Calculated properties

Task: estimate the DFT-PBEsol result for VCoGe (P63/mmc) (-0.8% biaxial strain in the (0001) plane).
Answer: frequency of the lowest Γ-point optical mode (negative values denote imaginary frequencies) 65.78 cm^-1

Task: estimate the SevenNet-0 (machine-learned potential) result for CaZrN2 (R-3m).
Answer: V/N 13.5 Å3/atom

Q: What does PET-OMat-S+D3(BJ) (machine-learned potential) give for In3AlAs4 (P-43m)?
A: The ΔH_f is -0.22 eV atom⁻¹.

Q: What does DFT (LDA) give for BaAuZnGe2 (I4mm)?
A: The electronic density of states near the Fermi level (within about 0.2 eV) is 0.319 states/eV per atom.

Q: What does PET-MAD-S 1.6 (machine-learned potential) give for CuTe2S (Cm) (remark: without LO-TO splitting)?
A: The top zone-centre optical mode is 287 cm^-1.

Task: estimate the PBEsol+DMFT result for Mg2LiNi (P4/mmm).
Answer: largest paramagnetic-state d-shell local moment at long times 0.102 μ_B, instantaneous d-shell moment (maximum over sites) 0.875 μ_B and quasiparticle mass enhancement 1.203

Q: What does MACE-MPA-0 (machine-learned potential) give for RbCs2TeH (P4/mmm)?
A: The bulk modulus B is 16 GPa.

Q: What does AM05 give for Ca2Zn3S4Te (R3m) (remark: doubtful: it includes the strain energy of another functional's geometry)?
A: The ΔH_f is -0.94 eV atom⁻¹.

Task: estimate the hybrid DFT (HSE06) result for Cd3SnS2Se2 (Cmmm) (on the lattice of Pb3SnS2Se2).
Answer: calculated band-gap energy 0.00 eV

Task: estimate the DFT-PBEsol result for Y2SH4 (R-3m) (remark: doubtful).
Answer: ⟨ε_∞⟩ 8.695 and isotropically averaged refractive index n(λ → ∞) 2.949

Task: estimate the DFT-PBEsol result for half-Heusler TiPtGe (-1.5% biaxial strain in the (110) plane).
Answer: V/N 17.0 Å3/atom

Q: What does PET-MAD-S 1.6 (machine-learned potential) give for CaMg2S3 (P-3m1)?
A: The elastic stiffness coefficient c44 is 51.37 GPa, the Poisson's ratio from the Hill-averaged bulk and shear moduli is 0.227, the polycrystalline longitudinal elastic wave velocity v_l is 7.228 km s⁻¹, the transverse sound velocity v_t of the polycrystalline aggregate is 4.293 km s⁻¹ and the elastic Debye temperature θ_D is 527.0 K.

Task: estimate the DFT (LDA) result for Zn5SnSi (P4/mmm).
Answer: electronic density of states near the Fermi level (within about 0.2 eV) 0.294 states/eV per atom

Q: What does PET-OMat-S (machine-learned potential) give for LiTiPtIn (F-43m)?
A: The bulk modulus B is 121 GPa.

Task: estimate the DFT (r2SCAN) result for Mg2Si (Fm-3m) (-2% biaxial strain in the (111) plane).
Answer: calculated band-gap energy 0.31 eV
In the lab, unstrained Mg2Si (antifluorite, Fm-3m) shows a band gap of 0.78 eV (indirect, extrapolated to 0 K, electrical measurements).

Task: estimate the MACE-MPA-0 (machine-learned potential) result for Sr6Bi3IBr2 (C2/m) (+4.5% biaxial strain in the (001) plane, other dimensions held).
Answer: total energy per atom referenced to zero strain 22.17 meV per atom and mean in-plane stress σ_∥ (positive = tensile) 1.786 GPa

Q: What does DFT-PBEsol give for perovskite LaScO3 (+1.6% biaxial strain in the (001) plane)?
A: The low-frequency dielectric constant is 33.0.
When unstrained LaScO3 (Pnma) is measured, the static permittivity is 30 (298 K).

Task: estimate the DFT-PBEsol result for Ni4N (Pm-3m) (+2.4% biaxial strain in the (001) plane, other dimensions held).
Answer: electronic density of states near the Fermi level (within about 0.2 eV) 1.705 states/eV per atom, spin polarization around the Fermi energy -51.87 %, largest on-site spin moment 0.690 μ_B, total energy per atom referenced to zero strain 18.61 meV per atom and mean in-plane stress σ_∥ (positive = tensile) 11.51 GPa

Task: estimate the DFT-PBEsol result for hexagonal La2O3.
Answer: V/N 16.0 Å3/atom
Measurements on La2O3 (Ia-3) find a volume of 18.62 Å³/atom (diffraction).

Task: estimate the DFT-PBEsol result for Si2GeSn (Cm) (remark: without LO-TO splitting).
Answer: top zone-centre optical mode 424 cm^-1

Q: What does hybrid DFT (HSE06) give for CaLa2AgAl3Ge2 (Amm2)?
A: The ΔH_f is -0.61 eV atom⁻¹.

Q: What does vdW-DF-C09 give for CdZnTe2 (I-42d)?
A: The ΔH_f is -0.28 eV atom⁻¹.

Task: estimate the DFT (r2SCAN) result for CdZn3Se3Te (R3m) (on the lattice of MgZn3Se3Te).
Answer: ⟨d_NN⟩ 2.473 Å and average of the 4 shortest interatomic distances from the Cd site 2.649 Å

Task: estimate the DFT-PBEsol result for Y3PdAg2 (P4/mmm) (on the lattice of Sc3PdAg2).
Answer: electronic density of states near the Fermi level (within about 0.2 eV) 0.759 states/eV per atom, polarization-averaged intraband plasma energy 5.655 eV, bare in-plane plasma frequency ω_p,ab 5.885 eV, c-axis Drude plasma frequency 5.163 eV, direction-averaged resistivity scaling figure of merit (ρ_0λ) 8.903 10⁻¹⁶ Ω m² and ρ_0λ within the basal plane 8.360 10⁻¹⁶ Ω m²